DFT results

Within G₀W₀@r2SCAN, In2Te3 in Imm2 is found to have a G₀W₀ onset energy for fast impact ionization by hot electrons of 4.91 eV, a calculated Eg (G0W0, as used in the ionization rates) of 1.13 eV, a hole energy at the onset of rapid impact ionization from G₀W₀ of 4.4 eV and an electron lifetime τ(Ec + 15 eV) from G_0W_0 of 0.51 fs. In the lab, In2Te3 (F-43m) shows a band gap of 1.2 eV. monoclinic Nb2Te2Se in C2/m, #12 was studied in phonons alone in r2SCAN, at 300 K, where its mean free path of conduction electrons at 300 K with the r2SCAN meta-GGA equals 3.8 nm. monoclinic Ag2Te2S in C2/m, #12 was studied in r2SCAN+rVV10, where its bulk modulus B0 equals 52 GPa. orthorhombic BaCdO2 (barium cadmium oxide) in Pnma, #62 was studied in r2SCAN meta-GGA, where its calculated band gap equals 1.5 eV. Within r2SCAN meta-GGA, a (101) slab of monoclinic CdZn2O3 (cadmium zinc oxide) in Cc, #9 is found to have a surface energy of 1.0 J/m2. Within r2SCANh, BeTe in F-43m is found to have a formation energy of -0.5 eV atom⁻¹. Within r2SCAN+rVV10, KPt2Se3 in R-3m is found to have a theoretical density of 7.41 g/cc, a decomposition energy ΔEd (compound minus competing phases) of -37 meV/atom and an energy of cohesion of 4.24 eV atom⁻¹. Co3Zn5 in P4/mmm was studied in r2SCAN+DMFT at 600 K with a fixed double counting, paramagnetic, with an assumed rate for phonons (remark: with mostly assumed scattering), where its ρ_DMFT(600 K) equals 48 uOhm cm. Within an optimally tuned hybrid (PBE-based, with a spin-orbit correction), CsCu5S3 in Pmma is found to have a calculated Eg^dir − Eg (optimally tuned hybrid) of 0.01 eV. trigonal vanadium(IV) telluride in P-3m1, #164 was studied in r2SCAN+rVV10, where its formation energy equals -0.4 eV atom⁻¹. Within BSE on r2SCAN, monoclinic DySnO3Cl in C2/m, #12 (element: O, site: O3) is found to have a Bethe-Salpeter exciton binding energy Eb of the first O 1s absorption peak of 0.4 eV and an oxygen K-edge XANES linear dichroic signal of 3.57 Mb. Within r2SCAN+rVV10, cubic Th-Ni-Sn compound ThNiSn in F-43m, #216 is found to have a cell volume per atom of 23 Å³/atom. When it is measured, the volume is 23.35 Å³/atom (diffraction). Within r2SCAN+U, the (100) surface of Tl2Mn2(SO4)3 in P213 is found to have an ionisation energy of 6.3 eV. Within r2SCAN meta-GGA, rutile VO2 in P42/mnm (no spin) is found to have a theoretical density of 4.78 g/cc, an energy of cohesion of 6.00 eV atom⁻¹ and a DOS at the Fermi level of 0.847 per eV per atom. Measurements on VO2 (monoclinic, P21/c) find a cohesive energy of 5.9241 eV per atom (0 K). Measurements on VO2 (tetragonal, P42/mnm) find a density of 4.65 g/cm³ (theoretical density). orthorhombic NaLiCrO4 (sodium lithium chromium oxide) in Cmcm, #63 was studied in r2SCAN+U, where its formation energy equals -2.0 eV atom⁻¹. orthorhombic CsCuZrS3 (cesium copper zirconium sulfide) in Cmcm, #63 was studied in r2SCAN+rVV10, where its formation energy equals -1.5 eV atom⁻¹.